ordered Si0.5Ge0.5 [Pmma, orthorhombic], -0.5% biaxial strain in the (001) plane; PET-OMat-S (machine-learned potential); cell volume per atom 21.8 Å³ per atom
PtSi2Ti [Pmmm, orthorhombic], -2.4% uniaxial strain along [010]; PET-OMat-S (machine-learned potential); cell volume per atom 14.4 Å³ per atom
rock-salt SbSn; DFT-PBEsol; cell volume per atom 28.0 Å³ per atom [observed: volume 28.79 Å³/atom (diffraction)]
NbO5Ta [I4mm, tetragonal]; PET-OMAD-S+D3(BJ) (machine-learned potential); cell volume per atom 18.7 Å³ per atom
ordered Cd0.5Hg0.5Te [P3m1, trigonal], +2% biaxial strain in the (0001) plane; Stillinger-Weber (force field); cell volume per atom 34.6 Å³ per atom
TiVO3 [R3c]; DFT-PBEsol; cell volume per atom 9.8 Å³ per atom
Si8TaTi6Zr [Pmm2, orthorhombic]; DFT-PBEsol; cell volume per atom 14.7 Å³ per atom
fcc La [Fm-3m, cubic]; DFT (r2SCAN); cell volume per atom 37.2 Å³ per atom [observed: volume 37.30 Å³/atom (diffraction)]
rock-salt BiSc, -0.5% uniaxial strain along [111]; DFT-PBEsol; cell volume per atom 26.2 Å³ per atom
Al6Cu2Rh [C2/m, monoclinic], -1% uniaxial strain along [100]; PET-OMat-S (machine-learned potential); cell volume per atom 16.5 Å³ per atom
CoFe2Ni [P4/mmm, tetragonal], +1% biaxial strain in the (001) plane; PW91 (remark: doubtful); cell volume per atom 11.4 Å³ per atom
rutile (O2Ti); MACE-MPA-0 (machine-learned potential); cell volume per atom 10.7 Å³ per atom [observed: volume 10.41 Å³/atom (diffraction)]